We ran DFT (r2SCAN) on the copper gallium antimonide Cu6GaSb (space group No. 25) (at 10 GPa) and found that its lattice parameter along the a axis is 4.146 angstrom, its unit-cell parameter b is 5.329 angstrom, its cell length c is 4.510 angstrom, its mass density is 9.544 g/cm^3, its nearest-neighbor distance averaged over all atoms is 2.532 angstrom and its shortest bond length from Ga to its first coordination sphere is 2.534 angstrom.
We ran DFT (r2SCAN) on cooperite (PtS) (-1.5% biaxial strain in the (001) plane) and found that its lattice parameter along the a axis is 3.444 angstrom, its cell length c is 6.186 angstrom, its mass density is 10.28 g/cm^3, its nearest-neighbor distance averaged over all atoms is 2.314 angstrom, its shortest bond length from S to its first coordination sphere is 2.314 angstrom and its longest S–neighbour distance in the first coordination sphere is 2.314 angstrom. In experiments on unstrained PtS (P42/mmc), a = 3.47, c = 6.11 Å (X-ray powder diffraction). In experiments on unstrained PtS (cooperite, P42/mmc), the density is 10.254 g/cm³ (X-ray).
We ran r2SCAN+rVV10 on TiMo3Se2Te6 (space group No. 156) (-1.5% biaxial strain in the (0001) plane) and found that its lattice parameter along the a axis is 3.479 angstrom, its cell length c is 27.91 angstrom, its mass density is 7.148 g/cm^3, its nearest-neighbor distance averaged over all atoms is 2.660 angstrom, its shortest bond length from Ti to its first coordination sphere is 2.520 angstrom and its longest Ti–neighbour distance in the first coordination sphere is 2.775 angstrom.
We ran DFT (r2SCAN) on the magnesium cadmium zinc oxide Mg2CdZnO4 (space group No. 156) (+1.2% biaxial strain in the (0001) plane) and found that its lattice parameter along the a axis is 3.365 angstrom, its cell length c is 10.61 angstrom, its mass density is 4.636 g/cm^3, its nearest-neighbor distance averaged over all atoms is 1.995 angstrom, its shortest bond length from Zn to its first coordination sphere is 1.968 angstrom and its longest Zn–neighbour distance in the first coordination sphere is 2.014 angstrom.
We ran r2SCAN+D3(BJ) on NbW2S3Se3 (space group P3m1) and found that its lattice parameter along the a axis is 3.286 angstrom, its cell length c is 18.86 angstrom, its mass density is 7.473 g/cm^3 and its nearest-neighbor distance averaged over all atoms is 2.469 angstrom.
When the Sr-Pt-Cu-Ga compound SrPtCuGa2 (space group No. 129) (+1.5% biaxial strain in the (001) plane) is calculated with DFT (r2SCAN), the lattice parameter along the a axis is 4.475 angstrom, the cell length c is 9.736 angstrom, the mass density is 8.273 g/cm^3, the nearest-neighbor distance averaged over all atoms is 2.666 angstrom, the shortest bond length from Sr to its first coordination sphere is 3.269 angstrom and the longest Sr–neighbour distance in the first coordination sphere is 3.755 angstrom.
When PbGeAs2 (space group No. 122) (at 4 GPa) is calculated with DFT (r2SCAN), the lattice parameter along the a axis is 6.979 angstrom, the cell length c is 7.957 angstrom, the mass density is 7.365 g/cm^3, the nearest-neighbor distance averaged over all atoms is 2.538 angstrom, the shortest bond length from Ge to its first coordination sphere is 2.396 angstrom and the longest Ge–neighbour distance in the first coordination sphere is 2.396 angstrom.
When VPdTe4 (space group Cm) is calculated with r2SCAN+rVV10, the lattice parameter along the a axis is 13.60 angstrom, the unit-cell parameter b is 3.884 angstrom, the cell length c is 6.401 angstrom, the mass density is 7.151 g/cm^3, the nearest-neighbor distance averaged over all atoms is 2.661 angstrom and the β (conventional cell) is 113.5 degrees.